Simulation summary

* ZnTe in No. 62, at 1 GPa: HSE06 hybrid DFT calculated smallest valence-to-conduction band gap at the same k-point 2.396 eV [experiment: ZnTe (F-43m) at ambient pressure: band gap = 2.26 eV]
* famatinite-type In3GaAs4 in I-42m: HSE06 hybrid DFT calculated smallest valence-to-conduction band gap at the same k-point 0.549 eV [experiment: In3GaAs4 (alloy, F-43m): band gap = 0.57 eV (13 K, photoluminescence)]
* Cs3KRb2O6 in No. 44: r2SCAN+D4 calculated smallest valence-to-conduction band gap at the same k-point 2.181 eV
* Cs3SO4H in No. 215, +2% uniaxial strain along [111]: DD-PBE0 calculated smallest valence-to-conduction band gap at the same k-point 5.780 eV
* ordered Hf2Pt2Al0.5In0.5Sb in No. 82: HSE06 hybrid DFT calculated smallest valence-to-conduction band gap at the same k-point 1.311 eV, median ħω of optical transitions 4.078 eV
* C6F4I2 in No. 14, +2% biaxial strain in the (001) plane, other dimensions held: DFT-LDA calculated smallest valence-to-conduction band gap at the same k-point 3.055 eV
* HfZrSi4C6 in Cm, +1% biaxial strain in the (001) plane: r2SCAN meta-GGA calculated smallest valence-to-conduction band gap at the same k-point 0.683 eV
* InGa2TeSe2 in No. 156: rev-vdW-DF2 (remark: doubtful: the gap is so narrow that the bands may be crossed or inverted) calculated smallest valence-to-conduction band gap at the same k-point 0.069 eV
* CaTiPb2O6 in No. 99, -0.75% biaxial strain in the (001) plane: GW (G0W0 from PBE) calculated smallest valence-to-conduction band gap at the same k-point 2.510 eV
* Ga3B2As4Sb in No. 8: r2SCAN meta-GGA calculated smallest valence-to-conduction band gap at the same k-point 0.853 eV
* ordered In0.4Al0.6As0.6Sb0.4 in No. 44, +1.5% biaxial strain in the (001) plane: r2SCAN+D3(BJ) calculated smallest valence-to-conduction band gap at the same k-point 0.770 eV
* NaLaSi2O6 in No. 123: HSEsol calculated smallest valence-to-conduction band gap at the same k-point 5.744 eV
* LaScAl2O6 in No. 123, at 9 GPa: r2SCAN+rVV10 calculated smallest valence-to-conduction band gap at the same k-point 3.011 eV
* Zn5HgTe6 in P1: r2SCANh calculated smallest valence-to-conduction band gap at the same k-point 1.088 eV, median ħω of optical transitions 4.046 eV
* Rb3ClBr2 in No. 164: HSE06 hybrid DFT calculated smallest valence-to-conduction band gap at the same k-point 5.482 eV, shear modulus (VRH average) 7.07 GPa, Young's modulus (Voigt–Reuss–Hill average) 18.02 GPa, elastic stiffness constant C11 22.14 GPa, elastic stiffness constant C12 7.54 GPa, elastic stiffness constant C13 10.21 GPa
* ScInO3 in Pmn21, on the lattice of YScO3: r2SCANh calculated smallest valence-to-conduction band gap at the same k-point 3.466 eV
* Sn2PtS3Se3 in No. 156, +0.5% uniaxial strain along [1-100]: HSE06+D3 calculated smallest valence-to-conduction band gap at the same k-point 1.951 eV, strain-induced change in total energy 0.220 meV atom⁻¹, uniaxial stress σ (positive in tension) 0.626 GPa
* YAuO2 in No. 194, +1% biaxial strain in the (0001) plane, other dimensions held: DFT (PBEsol) calculated smallest valence-to-conduction band gap at the same k-point 2.656 eV
* Ga7AlN8 in Cm, at 8 GPa: DFT-LDA calculated smallest valence-to-conduction band gap at the same k-point 2.545 eV
* monoclinic benzene (C6H6) in P21/c, at 2 GPa: DSH calculated smallest valence-to-conduction band gap at the same k-point 6.737 eV
* MgZn3Se4 in P-43m, on the lattice of MgZn3Po4: HSE06 hybrid DFT calculated smallest valence-to-conduction band gap at the same k-point 1.271 eV, hole effective mass m_h* harmonically averaged over directions 0.292 m_0, elastic stiffness constant C11 29.83 GPa, elastic stiffness constant C12 -2.69 GPa, elastic stiffness constant C44 -27.44 GPa
* PbBPO5 in P3221: DFT (PBEsol) calculated smallest valence-to-conduction band gap at the same k-point 4.587 eV
* C16H11ITe in No. 1: DD-r2SCANH calculated smallest valence-to-conduction band gap at the same k-point 2.165 eV
* AuRhGeS4 in Imma: DFT-LDA calculated smallest valence-to-conduction band gap at the same k-point 0.721 eV